[r2SCAN+D3(BJ)] BNH2 (P4_32_12, no. 96): softest optical mode frequency at q = 0 (negative if unstable) = 48.44 cm^-1
[HSE06] Rb2MoOCl5 (I4mm, no. 107), -1% biaxial strain in the (110) plane: net spin moment = 0.11 μB/atom
[MACE-MPA-0 (machine-learned potential)] La3Mg4Lu (P4/mmm, no. 123), +2.25% biaxial strain in the (001) plane, other dimensions held: ΔE vs. the undeformed cell = 7.750 meV per atom, mean in-plane stress σ_∥ (positive = tensile) = 1.809 GPa
[vdW-DF] Pb5HgSe6 (C2/m), +1.5% biaxial strain in the (001) plane, other dimensions held: calculated band gap = 0.57 eV
[r²SCAN] Rh3Ni3Ru2Al8 (P4/mmm), +1% biaxial strain in the (001) plane: lattice constant a = 4.180 angstrom, lattice constant c = 11.77 angstrom, crystallographic density D_x = 7.289 g/cc, average nearest-neighbor distance = 2.551 angstrom, d_min(Ni–first shell) = 2.545 angstrom, longest Ni–X distance (X = first-shell neighbor) = 2.551 angstrom
[PBEsol] Pd3Zn8 (C2/m, no. 12) (remark: without LO-TO splitting): highest phonon wavenumber at q = 0 (without LO–TO splitting) = 207 cm^-1
[PBEsol] CdHfO3 (R-3, no. 148), on the lattice of CaHfO3: average nearest-neighbor distance = 2.086 angstrom, ⟨d_NN⟩ (Cd site, 6-fold coordination) = 2.366 angstrom
[HSE06] FeCo4Pt6Cu (Pmm2, no. 25) (remark: doubtful: the cell isn't fully relaxed): D(E) averaged from about 0.4 eV below to about 0.4 eV above E_F = 0.277 states/eV per atom, spin polarisation in the vicinity of the Fermi level = -24.00 %, maximum site-projected spin moment = 3.608 Bohr magnetons
[PET-OMat-S (machine-learned potential)] Ga3AlN2Sb2 (Pm, no. 6): softest optical mode frequency at q = 0 (negative if unstable) = 61.53 cm^-1
[r²SCAN] Na6FeS4 (P63mc): lattice constant a = 8.879 angstrom, lattice constant c = 6.859 angstrom, crystallographic density D_x = 2.284 g/cc, average nearest-neighbor distance = 2.578 angstrom; vs experiment: a = 8.95, c = 6.91 Å
[WC] NaBa2O6I (Fm-3m, no. 225): shear modulus (VRH average) = 50.86 GPa, Young's modulus E in the Hill approximation = 127.0 GPa, C11 = 158.5 GPa, C12 = 46.83 GPa, C44 = 47.79 GPa
[PBEsol] LiVSe2 (R3m, no. 160), +1.5% biaxial strain in the (0001) plane: cell volume per atom = 16.7 Å^3/atom
[HSE06+D3(BJ)] GaSb5 (C2/c), at 6 GPa: D(E) averaged from about 0.4 eV below to about 0.4 eV above E_F = 0.379 states/eV per atom
[PET-OMAD-S (machine-learned potential)] NiIr5 (Cmmm, no. 65), -1% biaxial strain in the (001) plane: cell volume per atom = 13.4 Å^3/atom
[r²SCAN] CrPdAu6 (C2/m, no. 12): crystallographic density D_x = 16.41 g/cc, average nearest-neighbor distance = 2.865 angstrom, lattice constant a = 9.058 angstrom, cell length b = 4.103 angstrom, lattice constant c = 8.188 angstrom, β angle of the conventional unit cell = 117.0 deg
[HSE06] Nb3SbO8F4 (Pmm2, no. 25): calculated band gap = 3.54 eV
[HSEsol] In2PSb (P-4m2), at 1.5 GPa: mean carrier speed at the Fermi energy = 11.28 10⁵ m/s
[r²SCAN] MnFe6Ge6 (P6/mmm, no. 191): lattice constant a = 5.010 angstrom, lattice constant c = 8.106 angstrom, crystallographic density D_x = 7.781 g/cc, average nearest-neighbor distance = 2.522 angstrom, d_min(Mn–first shell) = 2.742 angstrom, longest Mn–X distance (X = first-shell neighbor) = 3.214 angstrom
[PBEsol] WMoS3Se, free-standing 2D crystal, +2% uniaxial strain in its plane, at right angles to a shortest lattice vector (remark: doubtful): electron affinity = 4.30 eV
[WC] KAlSe2 (I-42d, no. 122): calculated direct gap E_g,dir = 2.687 eV
[SCAN+rVV10] Mn4PtPdNi2 (Cmmm, no. 65), at 10 GPa: net spin moment = 2.02 μB/atom
[HSE06] LaYO3 (R-3, no. 148): calculated direct gap E_g,dir = 5.941 eV, direction-averaged hole mass m_h (harmonic mean) = 1.441 m_e
[r²SCAN] Cu3AuZn (C2/c, no. 15): cell volume per atom = 13.2 Å^3/atom
[r²SCAN] Nb5CN4 (R-3m, no. 166), at 20 GPa: lattice constant a = 3.077 angstrom, lattice constant c = 37.56 angstrom, crystallographic density D_x = 8.612 g/cc, average nearest-neighbor distance = 2.159 angstrom, d_min(Nb–first shell) = 2.146 angstrom, longest Nb–X distance (X = first-shell neighbor) = 2.224 angstrom
[rev-vdW-DF2] H8TiN2F6 (P-3m1, no. 164) (remark: doubtful): direction-averaged hole mass m_h (harmonic mean) = 5.103 m_e
[r²SCAN] orthorhombic AgCNS (Pnnm, no. 58): lattice constant a = 6.942 angstrom, cell length b = 11.25 angstrom, lattice constant c = 4.107 angstrom, crystallographic density D_x = 3.438 g/cc, average nearest-neighbor distance = 1.541 angstrom, d_min(C–first shell) = 1.172 angstrom; vs experiment: a = 7.043, b = 11.219, c = 4.083 Å (diffraction, on the paper's own axes); AgCNS (C2/c): density 3.746 g/cm³
[PBEsol] Mn2Al (I4/mmm, no. 139): Debye temperature (elastic) = 678.1 K
[rev-vdW-DF2] TiMn2S6 (C2/m, no. 12), at 1 GPa: lattice constant a = 14.57 angstrom, cell length b = 3.290 angstrom, lattice constant c = 6.928 angstrom, crystallographic density D_x = 3.671 g/cc, average nearest-neighbor distance = 2.326 angstrom, d_min(Ti–first shell) = 2.403 angstrom
[HSE06] Cd3HgS2Se2 (R3m, no. 160), -0.8% biaxial strain in the (11-20) plane: lattice constant a = 4.242 angstrom, lattice constant c = 41.46 angstrom, crystallographic density D_x = 5.813 g/cc, average nearest-neighbor distance = 2.584 angstrom, d_min(Cd–first shell) = 2.543 angstrom, longest Cd–X distance (X = first-shell neighbor) = 2.655 angstrom
[r2SCAN+D3(BJ)] Hf2Zr2S5Se3 (Pm), +1.5% shear strain between [100] and [010]: calculated direct gap E_g,dir = 0.876 eV
[r²SCAN] BaIrIn2 (Cmcm), at 2 GPa: lattice constant a = 4.459 angstrom, cell length b = 11.30 angstrom, lattice constant c = 8.018 angstrom, crystallographic density D_x = 9.193 g/cc, average nearest-neighbor distance = 2.859 angstrom, d_min(Ir–first shell) = 2.793 angstrom; vs experiment: BaIrIn2 (Cmcm): a = 4.433, b = 11.513, c = 8.06 Å (diffraction, on the paper's own axes)
[r2SCAN+D3(BJ)] GaB3N3P (Imm2, no. 44) (remark: doubtful: it relaxed to a cell whose proportions differ from the given one's by over 8%): D(E) averaged from about 0.2 eV below to about 0.2 eV above E_F = 0.254 states/eV per atom